Simulation summary

formula; symmetry; system; method; remark; result; experiment
gamma-MoC; -; uniaxial [1-100] strain of +1%; PBEsol; -; "mean density of states in a window of roughly ±0.2 eV centred on EF 0.213 states/eV per atom; mean carrier speed at the Fermi energy 5.673 10⁵ m/s; strain energy 1.890 meV/atom; axial stress under uniaxial loading (tensile positive) 5.831 GPa"; -
ordered Al0.75In0.25SF; P3m1; -; rVV10; -; formation energy -1.95 eV/atom; -
Mg2CuGaSe4; Aem2; -; r²SCAN; -; average volume per atom 24.0 Å³ per atom; -
Ge7Si2C; R3m; -; PET-OMat-S (machine-learned potential); -; formation energy 0.29 eV/atom; -
SrFeN2; Cmce; ε_biax = +2.25% in the (100) plane, all other strains zero; r²SCAN+rVV10; -; mean density of states in a window of roughly ±0.4 eV centred on EF 0.613 states/eV per atom; -
AuInS2; Pna2_1; -; PBEsol; -; formation energy -0.33 eV/atom; -
CuIn4GaO8; F-43m; -; r²SCAN; -; "crystal density 6.683 g/cm^3; mean distance to the closest neighbouring atom 2.046 angstrom; length of lattice vector a 8.947 angstrom; mean bond length between the Ga site and its 4 nearest neighbours 1.951 angstrom"; -
AgCu2I4; P-42m; +2% biaxial strain in the (110) plane; MACE-MPA-0 (machine-learned potential); -; "strain energy 2.729 meV/atom; mean biaxial stress (tension positive) 0.629 GPa"; -
β-InSe; -; uniaxial [0001] strain of -2%; r²SCAN+D3(BJ); without LO-TO splitting; highest optical phonon frequency at Γ 229 cm⁻¹; unstrained InSe (P63/mmc): highest zone-centre phonon 226.7 cm⁻¹ (single crystal, Raman)
Ni5Si; Pmmn; no spin; PBEsol; -; "length of lattice vector a 3.487 angstrom; cell length b 7.293 angstrom; c-axis length 4.884 angstrom; crystal density 8.597 g/cm^3; mean distance to the closest neighbouring atom 2.420 angstrom"; -
As2Se3; P-3m1; -; PBEsol+D3(BJ); -; "c33 87.07 GPa; c44 19.19 GPa; Poisson's ratio νH in the Hill approximation 0.301"; As2Se3 (amorphous, glass): Poisson's ratio 0.288
InBi2Se4; Pbam; in the unit cell of InBi2S4; r²SCAN; -; mean density of states in a window of roughly ±0.4 eV centred on EF 0.360 states/eV per atom; -
In5Al3As4Sb4; R3m; -; PET-OMAD-S (machine-learned potential); -; bulk modulus B0 50 GPa; -
NbSnS4; C2/m; -; r²SCAN+D3(BJ); -; "length of lattice vector a 13.11 angstrom; cell length b 3.533 angstrom; c-axis length 6.435 angstrom; crystal density 4.328 g/cm^3; mean distance to the closest neighbouring atom 2.492 angstrom; angle β between the conventional lattice vectors a and c 118.9 deg"; -
Pd2TeSeO6; Cm; +2% uniaxial strain along [010], other dimensions held; mBEEF; -; electron effective mass 0.97 mₑ; -
CeYNi2Bi2; P-4m2; -; PET-OMat-S (machine-learned potential); -; "c44 34.62 GPa; Poisson's ratio νH in the Hill approximation 0.262; longitudinal sound velocity vl (polycrystalline) 3.869 km s⁻¹; polycrystalline shear wave velocity 2.199 km s⁻¹; Debye temperature (elastic) 254.4 K"; -
LaPd3Ge; Imma; -; PBEsol; -; calculated band gap Eg 0.00 eV; -
Hf2TiS4Se2; Cm; +1% biaxial strain in the (001) plane, other dimensions held; MACE-MPA-0+D3(BJ) (machine-learned potential); -; "strain energy 2.189 meV/atom; mean biaxial stress (tension positive) 1.600 GPa"; -
HfGeSeTe3; Cmc2_1; pressurized to 4 GPa; r²SCAN+D3(BJ); -; average volume per atom 25.7 Å³ per atom; -
PtCo5Al6; Cmmm; -; r²SCAN; -; "length of lattice vector a 4.061 angstrom; cell length b 12.18 angstrom; c-axis length 5.777 angstrom; crystal density 7.572 g/cm^3; mean distance to the closest neighbouring atom 2.447 angstrom; min. Co–1NN distance 2.429 angstrom"; -
TiAl2; Pmmn; -; rSCAN; -; mean density of states in a window of roughly ±0.2 eV centred on EF 0.637 states/eV per atom; -
GeSb3; R-3m; on the lattice of SnSb3; HSE06; -; calculated band gap Eg 0.00 eV; -
In3GaAs2Sb2; P3m1; -; r²SCAN; -; average volume per atom 30.4 Å³ per atom; -
VRuFeIn; F-43m; -; HSE06; -; average volume per atom 13.9 Å³ per atom; -